gold monobromide (AuBr) (P4_2/ncm), two-dimensional crystal, 3-layer
functional: revTPSS
remark: doubtful
hole mass (harmonic mean over directions): 0.435 m_e

wurtzite gallium(III) phosphide, (10-10) facet, 13.3 Å slab
functional: PET-OMat-S (machine-learned potential)
surface energy: 0.6 J/m²
measured: GaP (F-43m): surface energy 2 J/m² (single crystal, (111) face, indentation bend fracture)

lithium peroxide (LiO) (P-62m)
functional: DFT-PBEsol
lattice constant a: 5.325 Å
lattice constant c: 3.935 Å

Al2As3B (P3m1), point defect As(Al)^{0} (site 1 of 2), pure-element reservoirs, 24-atom supercell
functional: DFT-PBEsol
defect formation energy: 2.0 eV

zinc-blende aluminum arsenide (F-43m), (110) facet, 8.0 Å slab
functional: HSEsol
ionization potential: 5.9 eV
measured: AlAs (F-43m): ionisation energy 6 eV

AlBCaO6Sn (R3)
functional: DFT-PBEsol
volume: 12 Å³ per atom

FeW (Pm-3m)
functional: MACE-MPA-0 (machine-learned potential)
energy of mixing from W and Fe in the Im-3m structure: 196.8 meV/atom

cuprite-type silver(I) oxide, point defect Vac(Ag)^{0}, supercell of 48 atoms, under oxygen-rich conditions
functional: vdW-DF-cx
remark: doubtful: it includes the strain energy of another functional's geometry
defect formation energy: -0.1 eV

α-quartz germania (P3_221)
functional: DFT-PBEsol
mean electronic relative permittivity: 3.176
long-wavelength refractive index (mean over directions): 1.782
birefringence (extraordinary less ordinary index): 0.033
measured: refractive index 1.735 (quartz), size of the birefringence 0.04 (hexagonal); GeO2 (P42/mnm): electronic permittivity 4.1 (in the basal plane)

zinc-blende AlP (F-43m), neutral Al interstitial, 54-atom cell
functional: PBE+D3(BJ)
remark: doubtful
net spin moment of the cell: 0.000 μB
largest spin moment on one atom: 0.000 μB

marcasite-type osmium diphosphide (Pnnm)
functional: HSE03
calculated band gap: 1.4 eV
measured: band gap 1.13 eV (powder, 298 K, diffuse reflectance)

MgO5Zn4 (R3m), point defect Vac(O)^{0} (site 4 of 5), pure-element reservoirs, 30-atom supercell
functional: optB88-vdW
remark: doubtful: it includes the strain energy of another functional's geometry
defect formation energy: 4.2 eV